Calculated properties

CaCl2-type CaBr2 (Pnnm), Se substituting for Br, 1 in 16 by GGA-PBEsol => unit-cell edge length a 6.459 angstrom, unit-cell parameter b 6.856 angstrom, c-axis lattice parameter 4.300 angstrom, mean dopant–neighbour distance over the 3 closest atoms 2.903 angstrom, volume change per atom -0.671 %
SiC (P3m1), Sb substitutional on Si (Sb(Si)) (site 3 of 5), 1-in-20 replacement by r²SCAN => unit-cell edge length a 3.102 angstrom, c-axis lattice parameter 12.67 angstrom, mean dopant–neighbour distance over the 4 closest atoms 2.059 angstrom, volume change per atom 2.290 %
tetragonal InTlSe2 (I4/mcm) by GGA-PBEsol => unit-cell edge length a 7.967 angstrom, c-axis lattice parameter 6.798 angstrom, mass per unit volume 7.346 g/cm3, mean nearest-neighbour distance 2.811 angstrom, mean nearest-neighbour (NN) distance of indium for a coordination number of 4 2.617 angstrom; vs measured: a = 8.075, c = 6.847 Å (diffraction), density = 7.18 g/cm³ (tetragonal, single crystal, 293 K)
NbWIr2O8 (Cmmm) by GGA-PBEsol => unit-cell edge length a 6.537 angstrom, unit-cell parameter b 6.651 angstrom, c-axis lattice parameter 6.124 angstrom
orthorhombic CoTe2 (Pnnm), Zn substituting for Co, 1 in 8 by GGA-PBE => unit-cell edge length a 5.383 angstrom, unit-cell parameter b 6.379 angstrom, c-axis lattice parameter 3.957 angstrom, mean dopant–neighbour distance over the 6 closest atoms 2.765 angstrom, volume change per atom 3.024 %
Nb5ZrCN5 (P3m1), O substitutional on N (O(N)) (site 5 of 5), dopant: O, 20% by GGA-PBEsol => unit-cell edge length a 2.994 angstrom, c-axis lattice parameter 16.67 angstrom, mean dopant–neighbour distance over the 6 closest atoms 2.299 angstrom, volume change per atom 0.507 %
t-Te by GGA-PBEsol => unit-cell edge length a 4.314 angstrom, c-axis lattice parameter 5.962 angstrom, mass per unit volume 6.616 g/cm3, mean nearest-neighbour distance 2.912 angstrom, minimum interatomic distance 2.912 angstrom; vs measured: a = 4.45, c = 5.9 Å (hexagonal), density = 6.24 g/cm³ (hexagonal (trigonal symmetry), 298 K)
MoTi3N2 (Imm2), -3% (001) epitaxial strain, {001} in tetragonal indexing by GGA-PBE => unit-cell edge length a 4.042 angstrom, unit-cell parameter b 4.064 angstrom, c-axis lattice parameter 8.843 angstrom
Hf4Se7Te (Pm), P substitutional on Se (P(Se)) (site 4 of 7), 1-in-14 replacement by PBE+D3(BJ) => unit-cell edge length a 6.447 angstrom, unit-cell parameter b 3.715 angstrom, c-axis lattice parameter 12.24 angstrom, mean dopant–neighbour distance over the 3 closest atoms 2.541 angstrom, volume change per atom -1.738 %
SnGe2Si5 (Amm2) by GGA-PBEsol => unit-cell edge length a 3.966 angstrom, unit-cell parameter b 7.984 angstrom, c-axis lattice parameter 11.28 angstrom, mass per unit volume 3.759 g/cm3, mean nearest-neighbour distance 2.407 angstrom, mean nearest-neighbour (NN) distance of germanium for a coordination number of 4 2.461 angstrom
zinc-blende AlP (F-43m) by GGA-PBE => unit-cell edge length a 5.508 angstrom, mass per unit volume 2.304 g/cm3, mean nearest-neighbour distance 2.385 angstrom, mean nearest-neighbour (NN) distance of aluminum for a coordination number of 4 2.385 angstrom; vs measured: a = 5.451 Å (cubic), density = 2.42 g/cm³
Ti3Pb (P63/mmc) by DFT-LDA => unit-cell edge length a 5.843 angstrom, c-axis lattice parameter 4.698 angstrom, mass per unit volume 8.389 g/cm3, mean nearest-neighbour distance 2.843 angstrom, minimum interatomic distance 2.817 angstrom
BeZn4SeTe4 (Cm), Sb substituting for Zn (site 4 of 4), 1 in 12 by GGA-PBEsol => unit-cell edge length a 7.207 angstrom, unit-cell parameter b 4.195 angstrom, c-axis lattice parameter 17.54 angstrom, mean dopant–neighbour distance over the 4 closest atoms 2.993 angstrom, volume change per atom 2.112 %
PtSnS2Se2 (P3m1), Te substitutional on S (Te(S)) (next to 3 Pt), 1-in-8 replacement by PBE+D3(BJ) => unit-cell edge length a 3.751 angstrom, mean dopant–neighbour distance over the 3 closest atoms 2.659 angstrom
GaInSe2 (P-3m1), Pb substitutional on In (Pb(In)), 1-in-8 replacement by PBE+D3(BJ) => unit-cell edge length a 3.917 angstrom, c-axis lattice parameter 16.48 angstrom, mean dopant–neighbour distance over the 4 closest atoms 2.788 angstrom, volume change per atom 1.101 %
CoCuAl (F-43m), Fe substituting for Co, 1 in 8 by GGA-PBEsol (remark: doubtful) => unit-cell edge length a 5.481 angstrom, mean dopant–neighbour distance over the 4 closest atoms 2.369 angstrom, volume change per atom 0.906 %
In4Te2SeS, 2D form by GGA-PBEsol => unit-cell edge length a 4.098 angstrom, mean nearest-neighbour distance 2.688 angstrom, vertical height h between the lowest and highest atoms 5.484 angstrom, mean nearest-neighbour (NN) distance of selenium for a coordination number of 3 2.677 angstrom, mean nearest-neighbour (NN) distance of sulfur for a coordination number of 3 2.570 angstrom
Li3PSe4 (I-42m) by GGA-PBE => unit-cell edge length a 5.963 angstrom, c-axis lattice parameter 10.60 angstrom, mass per unit volume 3.240 g/cm3, mean nearest-neighbour distance 2.370 angstrom, minimum interatomic distance 2.239 angstrom
TiHf3O8 (Fmm2), Ta substitutional on Hf (Ta(Hf)) (4-fold site), 1-in-6 replacement by GGA-PBEsol => unit-cell edge length a 6.670 angstrom, unit-cell parameter b 7.467 angstrom, c-axis lattice parameter 10.34 angstrom, mean dopant–neighbour distance over the 4 closest atoms 1.938 angstrom, volume change per atom 0.626 %
pyrite-type MgTe2 (Pa-3) by GGA-PBE => unit-cell edge length a 7.105 angstrom; vs measured: a = 7.025 Å (diffraction)
corundum-type Rh2O3 by GGA-PBE => unit-cell edge length a 5.176 angstrom, c-axis lattice parameter 14.02 angstrom, mass per unit volume 7.774 g/cm3, mean nearest-neighbour distance 2.050 angstrom, minimum interatomic distance 2.050 angstrom; vs measured: a = 5.11, c = 13.82 Å (corundum type), density = 8.2 g/cm³ (rhombohedral)
FeNi3 (I4/mmm), Mo substitutional on Fe (Mo(Fe)), 1-in-8 replacement by GGA-PBEsol => unit-cell edge length a 3.495 angstrom, c-axis lattice parameter 7.001 angstrom, mean dopant–neighbour distance over the 12 closest atoms 2.492 angstrom, volume change per atom 0.977 %
CaC2-type BaO2, Sr substitutional on Ba (Sr(Ba)), 1-in-8 replacement by GGA-PBE => unit-cell edge length a 3.804 angstrom, c-axis lattice parameter 6.912 angstrom, mean dopant–neighbour distance over the 10 closest atoms 2.716 angstrom, volume change per atom -1.698 %
PtTe2 (P-3m1), As substitutional on Te (As(Te)), 1-in-18 replacement by GGA-PBEsol => unit-cell edge length a 4.028 angstrom, c-axis lattice parameter 5.107 angstrom, mean dopant–neighbour distance over the 3 closest atoms 2.576 angstrom, volume change per atom -1.507 %